Calculated properties

Os in P6₃/mmc, no. 194
functional: rev-vdW-DF2
speed of sound for longitudinal waves: 5.87 km/s
transverse elastic wave velocity: 3.46 km/s
Debye characteristic temperature: 472 K
experimental value: longitudinal speed of sound = 5750 m/s (polycrystal, 293 K), transverse speed of sound = 3340 m/s (hcp), Debye temperature = 500 K (compiled low-temperature limit)

Mo in Im-3m
functional: vdW-DF3-opt2
speed of sound for longitudinal waves: 6.52 km/s
transverse elastic wave velocity: 3.45 km/s
Debye characteristic temperature: 459 K
experimental value: longitudinal speed of sound = 6.29 km/s (293 K), transverse speed of sound = 3.4 km/s (293 K), Debye temperature = 470 K (calorimetric, low-temperature limit)

GaTlTe₂ in I4/mcm, no. 140
functional: r2SCAN
speed of sound for longitudinal waves: 2.51 km/s
transverse elastic wave velocity: 1.42 km/s
Debye characteristic temperature: 147 K
experimental value: Debye temperature = 155 K (TlSe type)

YB₆ in Pm-3m, no. 221
functional: LAK
speed of sound for longitudinal waves: 8.86 km/s
transverse elastic wave velocity: 4.77 km/s
Debye characteristic temperature: 670 K
experimental value: Debye temperature = 922 K

RhGd in Pm-3m, no. 221
functional: rVV10
speed of sound for longitudinal waves: 3.77 km/s
transverse elastic wave velocity: 1.73 km/s
Debye characteristic temperature: 210 K
experimental value: Debye temperature = 198 K (CsCl type, polycrystal, calorimetric, heat pulse calorimetry)

Al
functional: BLYP
speed of sound for longitudinal waves: 5.24 km/s
transverse elastic wave velocity: 2.16 km/s
Debye characteristic temperature: 281 K
experimental value: longitudinal speed of sound = 6420 m/s (298 K, rolled), transverse speed of sound = 3.13 km/s (at 5 MHz), Debye temperature = 428 K (fcc)

NiLuSi₃ in Cmmm, no. 65
functional: PBE
speed of sound for longitudinal waves: 5.95 km/s
transverse elastic wave velocity: 3.54 km/s
Debye characteristic temperature: 463 K

zinc-blende BP in F-43m
functional: rev-vdW-DF2
speed of sound for longitudinal waves: 11.3 km/s
transverse elastic wave velocity: 7.39 km/s
Debye characteristic temperature: 1059 K
experimental value: Debye temperature = 985 K

B20 FeGe in P213
functional: MS2
speed of sound for longitudinal waves: 5.95 km/s
transverse elastic wave velocity: 3.53 km/s
Debye characteristic temperature: 506 K
experimental value: Debye temperature = 390 K (cubic B20, single crystal, calorimetric, low-temperature specific heat)

L12 Rh₃Zr
functional: rVV10
speed of sound for longitudinal waves: 5.77 km/s
transverse elastic wave velocity: 3.21 km/s
Debye characteristic temperature: 420 K
experimental value: Debye temperature = 436 K (calorimetric)

KF in Fm-3m
functional: AM05
speed of sound for longitudinal waves: 4.54 km/s
transverse elastic wave velocity: 2.61 km/s
Debye characteristic temperature: 320 K
experimental value: longitudinal speed of sound = 4.64 km/s (at 298 K), transverse speed of sound = 2.549 km/s (rock salt, 300 K, Hill average of single-crystal constants, ultrasonic pulse), Debye temperature = 333 K (rocksalt, calorimetric, low-temperature limit)

Rh
functional: revPBE+D3
speed of sound for longitudinal waves: 6.45 km/s
transverse elastic wave velocity: 3.74 km/s
Debye characteristic temperature: 517 K
experimental value: longitudinal speed of sound = 6194 m/s (fcc), transverse speed of sound = 3470 m/s, Debye temperature = 478 K (calorimetric, low-temperature limit)